Simulation summary

- Cs2AlGaF8 (space group I4/mmm, no. 139): PET-MAD-S 1.6+D3(BJ) (machine-learned potential) bulk modulus B 60 GPa
- ZnAlNO (space group Pca21, no. 29): DD-r²SCANH computed VBM–CBM gap 4.65 eV
- Li3InMn4Sn4 (space group I4mm): HSE06 computed VBM–CBM gap 0.00 eV
- InAl6Sb3As4 (space group C2/m, no. 12), at a pressure of 8 GPa: r²SCAN unit cell dimension a 12.57 Å, b-axis length 3.711 Å, unit-cell edge length c 11.62 Å, density ρ 5.779 g cm⁻³, average distance from each atom to its closest neighbor 2.593 Å, shortest Al–neighbor distance in the first coordination shell 2.498 Å
- LiSO3F (space group C2/m, no. 12), -0.75% (001) biaxial strain: CHGNet 0.3.0+D3(BJ) (machine-learned potential) (remark: without LO-TO splitting) highest phonon wavenumber at q = 0 (without LO–TO splitting) 1251 cm⁻¹
- monoclinic WO3 (space group P21/c, no. 14): HSE06 (remark: doubtful) lowest optical-branch frequency at the BZ center (negative for an imaginary mode) 33.23 cm⁻¹
- WO2Cl2 (space group Pmc21, no. 26), -2% (100) biaxial strain: GLLB-SC computed VBM–CBM gap 3.24 eV [experimental value: unstrained WO2Cl2 (Cc): band gap = 2.8 eV (UV-vis diffuse reflectance)]
- Ag2Cu (space group P4/mmm, no. 123): PBEsol phonon-limited in-plane resistivity ρab at 300 K 2.364 uOhm cm, phonon contribution to the c-axis resistivity at 300 K 2.280 uOhm cm, λ 0.151, mean free path of electrons at 300 K 37.01 nm
- Ga3AlBi3As (space group Pm, no. 6): HSE06 modulus of rigidity (Hill average) 28.74 GPa, isotropic Young's modulus in the Voigt–Reuss–Hill (VRH) scheme 71.90 GPa, Poisson's ratio νH in the Hill approximation 0.251, polycrystalline longitudinal elastic wave velocity vl 3.626 km/s, shear sound speed (polycrystalline) 2.091 km/s, θD from elastic constants 223.4 K
- Cu2ZrP2 (space group P-3m1), +4.5% uniaxial strain along [0001]: r²SCAN avg. transverse strain εT -1.048 %
- TiNbMoRu (space group F-43m): LDA computed VBM–CBM gap 0.00 eV
- Ca2PbI6 (space group C2/m, no. 12): rVV10 modulus of rigidity (Hill average) 7.34 GPa, isotropic Young's modulus in the Voigt–Reuss–Hill (VRH) scheme 19.11 GPa, Poisson's ratio νH in the Hill approximation 0.302
- A15 Nb3In, +0.5% (110) biaxial strain: LDA (VWN) computed VBM–CBM gap 0.00 eV [experimental value: unstrained Nb3In (Pm-3n): band gap = 0 eV (a metal, no gap)]
- MoN2 (space group P-6m2, no. 187), +1.5% (0001) biaxial strain: LDA strain-induced change in total energy 8.336 meV per atom, average in-plane stress (σxx + σyy)/2 (tensile > 0) 9.809 GPa
- ScCo2Ag (space group P4/mmm, no. 123): r²SCAN+rVV10 cell volume per atom 14.4 A^3/atom
- Mg2PN3 (space group Cmc21), -1% biaxial strain in the (100) plane: PET-OMat-S (machine-learned potential) cell volume per atom 10.9 A^3/atom [experimental value: unstrained Mg2PN3 (Cmc21): volume = 10.87 Å³/atom (diffraction)]
- Zr2N (space group P42/mnm, no. 136), in the Ti2N lattice: PBEsol ρ0 × λ (∥ c) 6.303 10⁻¹⁶ Ω m²
- ScAg5Si (space group P4/mmm, no. 123): MS-PBEl cell volume per atom 18.3 A^3/atom
- BaCaN12 (space group Pm): optB88-vdW formation energy from the elements -0.24 eV atom⁻¹
- ZrTi2VN4 (space group R3m, no. 160): LDA electronic density of states near the Fermi level (within about 0.2 eV) 0.500 states/eV per atom
- scheelite-type HfGeO4: HISS computed VBM–CBM gap 7.37 eV
- SrCa2TeSe2 (space group Cm): optB86b-vdW (remark: doubtful: it includes the strain energy of another functional's geometry) formation energy from the elements -1.97 eV atom⁻¹
- SrCd2O3 (space group Immm), on the lattice of SrZn2O3: HSE06 computed VBM–CBM gap 1.43 eV
- SrAgI3Br3 (space group P1, no. 1): PBEsol density ρ 4.248 g cm⁻³, average distance from each atom to its closest neighbor 2.708 Å, unit cell dimension a 4.594 Å, b-axis length 7.429 Å, unit-cell edge length c 9.522 Å, average distance between each Br atom and its closest neighbour 2.632 Å